Experimentally, Si (Fd-3m) has a bulk modulus of 99 GPa (diamond). PBEsol gives diamond cubic elemental silicon in Fd-3m, #227 a bulk modulus B of 94 GPa.
EAM (force field) gives Ni2PtPd in I4/mmm, #139 a bulk modulus B of 200 GPa.
r2SCAN predicts that LaYTa2O8 in C2, #5 has a bulk modulus B of 150 GPa.
MACE-MPA-0 (machine-learned potential) predicts that In4GaNSb4 in Cm, #8 has a bulk modulus B of 47 GPa.
LDA gives Hg2Zn2S3Se in P3m1, #156 a bulk modulus B of 69 GPa.
PBEsol gives L12 zirconium trialuminide a bulk modulus B of 110 GPa.
SevenNet-0 (machine-learned potential) gives NiAgCuIn in Pmmm, #47 a bulk modulus B of 117 GPa.
PET-MAD-S 1.6 (machine-learned potential) predicts that Hg2Mg4Se3Te3 in P3m1, #156 has a bulk modulus B of 42 GPa.
When ZrCu (amorphous) is measured, the bulk modulus is 101.2 GPa (metallic glass). PET-OMat-S (machine-learned potential) predicts that B2 ZrCu has a bulk modulus B of 114 GPa.
PET-OMAD-S (machine-learned potential) gives MoTi7N8 in P2/m, #10 a bulk modulus B of 283 GPa.
MACE-MPA-0 (machine-learned potential) predicts that TiTaCSi in R3m has a bulk modulus B of 166 GPa.
PBEsol gives TaAl5 in P-3m1, #164 a bulk modulus B of 100 GPa.
PET-MAD-S 1.6 (machine-learned potential) predicts that In3GaP3Bi in Pmm2, #25 has a bulk modulus B of 57 GPa.
SevenNet-l3i5+D3(BJ) (machine-learned potential) gives ordered In0.75Al0.25P in P3m1, #156 a bulk modulus B of 64 GPa.
optB88-vdW predicts that platinum monobismuthide in Pm-3m, #221 has a bulk modulus B of 103 GPa.
When As (R-3m) is measured, the bulk modulus is 41.2 GPa (single crystal, single-crystal X-ray diffraction in helium at room temperature). PBEsol predicts that As in Pm-3m has a bulk modulus B of 90 GPa.